Li2MgSnSe4 (Pmn21): theory against experiment

Band gap: calculated: QSGW with the vertex 3.53 eV; HSE06 2.64 eV; r2SCAN+rVV10 2.11 eV | expt.: 2.62 eV (orthorhombic diamond-like, powder, 300 K, UV-vis-NIR diffuse reflectance)